Simulation summary

We ran DFT-LDA on Ga_V^{×} in tetragonal Ga1 Mg2 P4 V1 (space group I-4, No. 82) (32-atom cell, from the pure elements) (remark: doubtful: it includes the strain energy of another functional's geometry) and found that its formation energy E_f is 0.8 eV.

When Pb3Se2Te (space group I4/mmm) is calculated with DFT (PBEsol), the lattice parameter a is 4.407 angstrom, the lattice constant c is 18.64 angstrom, the crystal density is 8.322 g/cm³, the average nearest-neighbor distance ⟨dNN⟩ is 3.052 angstrom and the minimum atomic pair distance r_min is 3.027 angstrom.

We ran PET-OMat-S (machine-learned potential) on the (11-20) facet of hexagonal chromium(III) nitride (CrN) (space group P-6m2, No. 187) (7.9 Å film) and found that its surface formation energy is 2.5 J m-2.

We ran rev-vdW-DF2 on the (111) surface of Nb (space group Im-3m) (5.7 Å film) and found that its electronic DOS in a window of about ±0.2 eV centered on the Fermi energy is 0.875 states/eV per atom.

When rhombohedral Cs2 H6 O6 Sn1 (space group R-3, No. 148) is calculated with DFT (PBE), the effective mass of electrons is 0.44 m₀.

We ran HSE06@PBE on rhombohedral gallium monosulfide (GaS) (space group R-3m, No. 166) and found that its calculated maximum gap around the Fermi energy is 2.278 eV and its calculated electronic gap between occupied and empty levels is 2.278 eV. In the lab, GaS (3-layer polytype, R-3m) shows a band gap of 2.55 eV (film, room-temperature photoluminescence).

When orthorhombic bismuth selenide chloride (BiSeCl) (space group Pnma, No. 62) is calculated with PBE+D3(BJ), the cell volume per atom is 27 Å^3/atom.

We ran DFT (PBEsol) on a (001)-oriented bronze-phase titanium(IV) oxide surface (12.7 Å film) and found that its CBM depth below vacuum is 4.6 eV. Experimentally, TiO2 (phase not stated) has an electron affinity of 3.9 eV.

We ran HSE03 on a (11-20)-oriented trigonal Pb2 S2 Sn1 Te1 surface (space group P3m1, No. 156) (8.7 Å film) and found that its calculated lowest direct bandgap is 1.478 eV.

We ran HSE06@PBE on a free-standing 2D crystal of monoclinic ordered GeS0.5Se0.5 (space group P2_1/m, No. 11) (4 layers) and found that its calculated lowest direct bandgap is 1.747 eV. Experimentally, bulk GeS0.5Se0.5 (alloy, Pnma) has a smallest direct gap of 1.38 eV (polarised absorption and photoreflectance).

We ran WC on a (100)-oriented orthorhombic ordered In0.5Ga0.5S surface (space group Pmn2_1, No. 31) (7.5 Å film) and found that its ionization energy is 5.9 eV.

We ran BLYP on Ta_Ir (site 1 of 2) in orthorhombic Ir3 O8 W1 (space group Immm, No. 71) (1 in 6) and found that its substitution energy is -6.0 eV.

When tetragonal Br1 Cl5 Cs2 Pb2 (space group I4/mmm, No. 139) is calculated with PET-OMAD-S+D3(BJ) (machine-learned potential), the ΔHf is -1.6 eV/atom.

We ran DFT (PBE) on the (110) surface of HfSiO4 (space group F-43m) (5.8 Å film) and found that its calculated lowest direct bandgap is 0.819 eV.

When a (10-10)-oriented wurtzite aluminum monophosphide surface (space group P6_3mc, No. 186) (6.7 Å film) is calculated with DFT (PBEsol), the average nearest-neighbor distance ⟨dNN⟩ is 2.307 angstrom, the separation of the film's two opposite outermost atomic planes is 4.887 angstrom and the minimum atomic pair distance r_min is 2.267 angstrom.

We ran DFT (PBE) on H_i^{×} in cubic ordered Ta0.25Nb0.75 (space group Fm-3m, No. 225) (32-atom cell) and found that its maximum host-atom displacement is 0.082 angstrom.

When tetragonal ordered CdS0.6Te0.4 (space group I-4m2, No. 119) is calculated with Stillinger-Weber (force field), the single-crystal elastic constant C44 is 33.43 GPa.

When monoclinic Hf2 Ni1 Pt5 Si8 (space group Pm, No. 6) is calculated with r2SCAN meta-GGA, the lattice parameter a is 5.599 angstrom, the lattice constant b is 7.219 angstrom, the lattice constant c is 6.250 angstrom, the crystal density is 10.62 g/cm³, the average nearest-neighbor distance ⟨dNN⟩ is 2.450 angstrom and the β (conventional cell) is 90.33 °.

When a (110)-oriented tetragonal Co1 Fe3 surface (space group P4/mmm, No. 123) (5.9 Å film) is calculated with PW91 (remark: doubtful: it includes the strain energy of another functional's geometry), the surface formation energy is 2.6 J m-2.

We ran DFT (PBE) on a (110)-oriented B2 ScCu surface (4.6 Å film) and found that its average nearest-neighbor distance ⟨dNN⟩ is 2.611 angstrom, its separation of the film's two opposite outermost atomic planes is 2.358 angstrom and its minimum atomic pair distance r_min is 2.611 angstrom.

We ran HSEsol on vacancy-ordered double perovskite rubidium hexachlorozirconate (space group Fm-3m, No. 225) and found that its calculated E_gap is 4.9 eV.

When triclinic Al3 As6 Ga2 In1 (space group P1, No. 1) is calculated with PBE0@PBE, the calculated maximum gap around the Fermi energy is 2.038 eV and the calculated electronic gap between occupied and empty levels is 2.038 eV.

We ran PW91 on a (11-20)-oriented rhombohedral Ag1 Au1 surface (space group R-3m, No. 166) (4.4 Å film) (remark: doubtful: it includes the strain energy of another functional's geometry) and found that its surface formation energy is 0.9 J m-2.

When a (100)-oriented tetragonal Ge1 Si5 surface (space group I-4m2, No. 119) (3.9 Å film, hydrogen-capped) is calculated with DFT (PBE), the ionization energy is 5.0 eV.

When Ti_Y in hexagonal B2 Ru3 Y1 (space group P6/mmm, No. 191) (1 in 6) is calculated with DFT (PBEsol), the substitution energy is 0.8 eV.

When a (101)-oriented tetragonal La1 Mn2 Si2 surface (space group I4/mmm, No. 139) (3.7 Å film) is calculated with DFT (PBEsol), the surface formation energy is 2.0 J m-2.

We ran PW91 on C15 ZrW2 and found that its electronic DOS in a window of about ±0.4 eV centered on the Fermi energy is 0.503 states/eV per atom.

When TaSn2GeO8 (space group I-42m) is calculated with DFT (PBE) (remark: doubtful: the cell and its end members may not have kept one structure), the excess enthalpy over a mechanical mixture of I-42m Sn3GeO8 and I-42m Ta3GeO8 is -29.76 meV per atom.

When monoclinic Pb2 S3 Sn1 (space group P2_1/m, No. 11) is calculated with DFT (PBE), the cell volume per atom is 26 Å^3/atom.

We ran r2SCAN+D3(BJ) on a neutral N vacancy (site 2 of 3) in AlB5N3P3 (space group Cm) (36-atom cell) and found that its total magnetic moment per cell is 1 μ_B and its highest spin magnetic moment among all atomic sites is 0.127 μ_B.

When Ge_Ga (next to 4 Bi) in trigonal Bi2 Ga2 In1 Sb1 (space group P3m1, No. 156) (1 in 8) is calculated with DFT-LDA, the substitution energy is 0.7 eV.

We ran DFT (PBE) on hexagonal trisodium phosphide and found that its cell volume per atom is 24 Å^3/atom. In experiments on it, the volume is 23.32 Å³/atom (165 K, diffraction).